Calculated properties

| formula | symmetry | theory | remark | result | lab value |
|---|---|---|---|---|---|
| GaTeCl | Pnnm | G0W0@r2SCAN, before the exciton | - | calculated fundamental gap from G0W0 without electron–hole interaction 3.40 eV | - |
| Sr3CaTi4O12 | Pm | r²SCAN | - | mean atomic volume 11.8 Å3/atom | - |
| TiV3 | P4/nmm | revTPSS | - | E_form 0.04 eV atom⁻¹ | - |
| ordered ZnSnAs1.5P0.5 | C2 | r2SCAN+rVV10 | - | incompressibility 68 GPa | - |
| B2 RhAl | Pm-3m | r²SCAN | - | mean atomic volume 13.2 Å3/atom | - |
| C6O3N6 | P21 | r2SCAN+D4 | - | magnetization M 0.00 μB/atom | - |
| Mg3MnO4 | I4/mmm | r2SCAN+U | - | crystal density 4.06 g cm⁻³; energy relative to competing phases 24 meV per atom | - |
| AgTa2F12(100) | P-1 | r2SCAN+rVV10 | - | specific surface energy 0.22 J/m² | - |
| HfFe3B2 | P6/mmm | r²SCAN | the magnetic order is undecided | largest atom-resolved magnetic moment 1.66 Bohr magnetons; magnetisation μ_0M 0.79 T; modulus of the electron spin polarization P(E_F) 50 %; magnetic energy difference ΔE = E_other − E_FM (lowest-energy other order) 1 meV per magnetic atom | - |
| HgZn2Te3 | Cc | G0W0 with spin-orbit coupling | - | calculated bandgap 1.28 eV | - |
| Mn5Ir | Cmmm | r²SCAN | - | mean atomic volume 14.1 Å3/atom | - |
| Zr2Al3(100) | Fdd2 | r²SCAN | - | specific surface energy 1.86 J/m² | - |
| Sr3Au8 | Immm | r²SCAN | - | magnetization M 0.00 μB/atom | - |
| Cs2CoF5(201) | Cmmm | r²SCAN | - | specific surface energy 0.28 J/m² | - |
| rutile SnO2 | P42/mnm | r2SCAN, harmonic | - | minimum optical phonon frequency at q = 0 (r2SCAN, imaginary given as negative) 119 cm-1; maximum Γ-point phonon frequency ω_max (r²SCAN, no non-analytic term correction) 764 cm-1; DFT (r2SCAN) frequency of the lowest-lying period-doubling lattice mode (imaginary taken as negative) 83 cm-1; softest unstable phonon frequency calculated with the r2SCAN functional (negative, or 0 if there is none) 0 cm-1; maximum phonon frequency (r2SCAN) 764 cm-1; avg. phonon freq. (DFT, r2SCAN) 385 cm-1 | highest zone-centre phonon = 781 cm⁻¹ (Raman) |
| SrB4S7 | Pmn21 | G0W0@r2SCAN | - | calculated E_g,dir − E_g (G0W0, no excitonic effects) 0.00 eV | - |